Computed values

| Formula | Space group | Case | Theory | Remark | Result | experiment |
|---|---|---|---|---|---|---|
| Mg8SeTe7 | Fmm2 | - | HSE06 | - | calculated smallest direct gap 3.141 eV | - |
| TaRhCoCd | I-4m2 | on the lattice of TaRhCoZn | PBEsol | - | magnetic moment 0.0 μB per atom | - |
| Fe3B | I-42m | -3.6% biaxial strain in the (100) plane, other dimensions held | PBEsol | - | mean distance to the nearest neighbour 2.062 Å; shortest distance from Fe to its first shell of neighbours 2.050 Å; longest distance from Fe to its first shell of neighbours 2.746 Å | - |
| Zr6CSb | R-3 | - | MACE-MPA-0 (machine-learned potential) | - | elastic constant C44 35.78 GPa; Poisson's ratio (Hill average) 0.327; longitudinal speed of sound in a polycrystal 4.869 km/s; transverse speed of sound in a polycrystal 2.470 km/s; elastic Debye temperature 301.0 K | - |
| CuAg2PCl6 | R3 | - | LDA | - | calculated band gap 1.4 eV | - |
| Rb4CdAs2 | R-3m | - | HSE06 | - | density 3.275 g/cm³; mean distance to the nearest neighbour 3.093 Å; lattice constant a 6.090 Å; lattice constant c 28.61 Å; mean distance from the Rb site to its first shell of neighbours 3.888 Å | - |
| Cr3C2 | Cmcm | +3% biaxial strain in the (001) plane | r2SCAN | - | density of states within about 0.2 eV of the Fermi level 0.727 states/eV per atom; energy relative to the unstrained cell 26.88 meV/atom; mean in-plane stress, positive in tension 15.59 GPa | - |
| InGa6P7 | I-4m2 | -1% biaxial strain in the (110) plane | r2SCAN | - | hole mass (harmonic mean over directions) 0.254 m_e; energy relative to the unstrained cell 2.037 meV/atom; mean in-plane stress, positive in tension -1.455 GPa | - |
| Zr2WCo3AlGe2 | Pm | - | HSE03 | - | calculated band gap 0.0 eV | - |
| Na2SnBrI3 | I4mm | at 3 GPa | N12 | - | volume 36 Å³ per atom | - |
| TaNi2Al5 | I4/mmm | - | MACE-MPA-0 (machine-learned potential) | without LO-TO splitting | highest zone-center phonon 360 cm⁻¹ | - |
| HfSiSe | P4/nmm | +2% biaxial strain in the (100) plane, other dimensions held | PBEsol | - | energy relative to the unstrained cell 11.32 meV/atom; mean in-plane stress, positive in tension 5.059 GPa | - |
| Ti6RuRh | I4/mmm | - | PET-OMat-S (machine-learned potential) | - | formation energy -0.4 eV per atom | - |
| Mg2ErMn6Ni3 | P-1 | - | PBE | - | volume 15 Å³ per atom | - |
| ZrNi2Si5 | I4/mmm | - | SOGGA | - | formation energy -0.4 eV per atom | - |
| Mn6SSeTe4 | P3m1 | - | MACE-MPA-0 (machine-learned potential) | - | shear modulus (Hill average) 13.36 GPa; Young's modulus (Hill average) 35.88 GPa; elastic constant C11 56.27 GPa; elastic constant C12 28.81 GPa; elastic constant C13 26.93 GPa; elastic constant C33 65.43 GPa | - |
| WMo2O8 | C2/m | - | PBEsol | - | density 4.805 g/cm³; mean distance to the nearest neighbour 1.790 Å; lattice constant a 9.780 Å; lattice constant b 5.640 Å; lattice constant c 6.312 Å; β of the conventional cell 90.12 ° | - |
| ScNi4Zn | F-43m | +1.5% biaxial strain in the (001) plane | MACE-MPA-0 (machine-learned potential) | - | volume 13 Å³ per atom | - |
| CoV | Pm-3m | - | r2SCAN+SOC | - | magnetic moment 1.0 μB per atom | - |
| pyrite-type NiP2 | - | - | PBEsol | - | volume 13 Å³ per atom | NiP2 (C2/c): volume 14.50 Å³/atom (diffraction) |
| Y3Sc2SiTe5 | C2/m | +1.6% biaxial strain in the (010) plane | r2SCAN+D3(BJ) | - | volume 30 Å³ per atom | - |
| Zr3Au3Zn3Al2Ga | P-1 | - | PBEsol | - | calculated band gap 0.0 eV | - |
| Cs2RbKCd4Sb4 | C2/m | - | PBE0 | - | calculated smallest direct gap 1.308 eV | - |
| MnPt6In | P4/mmm | - | PET-OMat-S (machine-learned potential) | - | volume 16 Å³ per atom | - |
| Mg2SSe | I41/amd | - | PET-OMat-S (machine-learned potential) | - | volume 19 Å³ per atom | - |
| TiCuPd | P6/mmm | on the lattice of TiCuAu | TM | - | density of states within about 0.4 eV of the Fermi level 1.035 states/eV per atom | - |
| Ga2Al5Sb7 | R3m | +2% biaxial strain in the (0001) plane | PBEsol | - | volume 30 Å³ per atom | - |
| BaMgAg2Al | I-4m2 | - | HSE06 | doubtful: it includes the strain energy of another functional's geometry | formation energy -0.2 eV per atom | - |
| BeCu2SiTeSe3 | P1 | - | BEEF-vdW | doubtful: it includes the strain energy of another functional's geometry | formation energy -0.3 eV per atom | - |
| BaMn2F6 | P-31m | spins up-up-down | PBEsol | - | magnetic moment 0.4 μB per atom | - |
| Ti5Co4Al | P4/mmm | - | PBEsol+DMFT | - | largest lasting moment of a d shell in the paramagnet 0.384 μB; largest instantaneous moment of a d shell 1.657 μB; mass enhancement of the quasiparticles 1.495 | - |
| Na2LiAg3C6 | R32 | - | HSE06 | doubtful: two programs disagree under PBEsol | lattice constant c 15.93 Å; mean distance from the Ag site to its 2 nearest neighbours 2.044 Å | - |